Simulation summary

| compound | space group | case | method | remark | result | experiment |
|---|---|---|---|---|---|---|
| Ga7AlP3As5 | Cm, No. 8 | - | GFN1-xTB (tight binding) | without LO-TO splitting | highest phonon wavenumber at q = 0 (without LO–TO splitting) 385 1/cm | - |
| Pd5AuSn2 | Amm2, No. 38 | at 8 GPa | DFT (PBE) | - | DOS within ~0.2 eV of EF 0.350 states/eV per atom | - |
| In3Cu5O4 | Cm, No. 8 | at 6 GPa | DFT (r2SCAN) | - | longest Cu bond length in the first coordination shell 1.869 Å; relative volume change -6.731 % | - |
| TiO2(B) | C2/m | +2.4% biaxial strain in the (001) plane | PET-OMat-S (machine-learned potential) | - | atomic volume 13 Å3/atom | unstrained TiO2 (P42/mnm): volume 10.40 Å³/atom (diffraction) |
| Al3AsSb2 | Imm2, No. 44 | - | DFT (PBE) | - | polycrystalline longitudinal sound velocity 4.977 km/s; vt (polycrystal) 2.881 km/s; Debye temperature from elastic constants 313.7 K | - |
| Sr3VMnO8 | R3m, No. 160 | +3% (0001) biaxial strain, out-of-plane dimension fixed | DFT (PBEsol) | - | magnetization M 0.2 μB per atom | - |
| HfFe6Ga6 | Immm | +3% biaxial strain in the (001) plane, other dimensions held | DFT (LDA) | - | calculated VBM–CBM gap 0.0 eV | - |
| TiNbWN3 | P3m1, No. 156 | - | DFT (PBEsol) | - | atomic volume 10 Å3/atom | - |